InBiS2 (P-6m2) (at 1.5 GPa) was studied in r2SCAN+SOC, where its volume equals 27.5 Å³ per atom.

PbCdS2 (P3m1) (4 GPa) was studied in DFT-PBE, where its volume equals 28.1 Å³ per atom.

zinc-blende CuBr was studied in DFT-PBEsol, where its volume equals 21.8 Å³ per atom. Experimentally, CuBr (F-43m) has a volume of 23.03 Å³/atom (diffraction).

Within DFT-PBEsol, ordered Hg0.5Zn0.5S (R3m) (-2.4% (11-20) biaxial strain) is found to have a volume of 21.7 Å³ per atom.

Mo2Co (Fm-3m) (10 GPa) was studied in MACE-MPA-0 (machine-learned potential), where its volume equals 14.8 Å³ per atom.

Within DFT-PBEsol, InFeO3 (R-3c) is found to have a volume of 10.2 Å³ per atom. When InFeO3 (P63/mmc) is measured, the volume is 11.67 Å³/atom (296 K, diffraction).

Within DFT-PBEsol, ordered ZnS0.8Se0.2 (R3m) (uniaxial [0001] strain of +2%) is found to have a volume of 20.1 Å³ per atom.

Within PBE+D3(BJ), HfSnS2Se2 (P2/m) (-0.5% (100) biaxial strain) is found to have a volume of 23.8 Å³ per atom.

4H-SiC (P63mc) (initial structure: P63mc) was studied in rev-vdW-DF2, where its volume equals 10.4 Å³ per atom. As measured, SiC (R3m) has a volume of 10.35 Å³/atom (diffraction).

Within WC, ZrZn3 (Pm-3m) is found to have a volume of 16.1 Å³ per atom.

ordered Zr0.5Ti0.5N (P-6m2) was studied in DFT-PBE, where its volume equals 10.9 Å³ per atom.

ZnSnN2 (R3m) was studied in DFT-r2SCAN, where its volume equals 13.6 Å³ per atom.

cubic SrZrO3 (Pm-3m) was studied in DFT (LDA), where its volume equals 13.8 Å³ per atom. In experiments on SrZrO3 (Pnma), the volume is 13.79 Å³/atom (diffraction).

CaCuOS (Pmmm) was studied in DFT-PBE, where its volume equals 16.8 Å³ per atom.

Within DFT-PBEsol, FeCo3Ni3Ge (P4mm) (-1.2% uniaxial strain along [100]) is found to have a volume of 10.7 Å³ per atom.

Within PET-OMAD-S (machine-learned potential), beta-tin Si (I41/amd) (+2.4% uniaxial strain along [110]) is found to have a volume of 15.2 Å³ per atom. In the lab, unstrained Si (Fd-3m) shows a volume of 20.02 Å³/atom (300 K, diffraction).

Within AM05, Li2RhInO4 (P-3m1) is found to have a volume of 12.7 Å³ per atom.

NiTi2O5 (Cmcm) was studied in PBE+U, where its volume equals 11.6 Å³ per atom.

In2Ga2P3As (Pm) was studied in PET-OMat-S (machine-learned potential), where its volume equals 24.4 Å³ per atom.

Within PET-OMat-S (machine-learned potential), ordered Ge0.25Si0.75 (P3m1) (-2.4% (0001) biaxial strain) is found to have a volume of 20.3 Å³ per atom.

ordered Sr0.5Ca0.5 (Pmma) was studied in DFT-r2SCAN, where its volume equals 49.8 Å³ per atom.

Within PET-OMat-S+D3(BJ) (machine-learned potential), marcasite-type RuSb2 (Pnnm) (-2% biaxial strain in the (001) plane) is found to have a volume of 20.4 Å³ per atom. In experiments on unstrained RuSb2 (Pnnm), the volume is 21.05 Å³/atom (diffraction).

Ga4PAs3 (Amm2) was studied in GFN1-xTB (tight binding), where its volume equals 23.6 Å³ per atom.

Co3Ag (I4/mmm) (FM ordering) was studied in DFT-PBE, where its volume equals 12.6 Å³ per atom.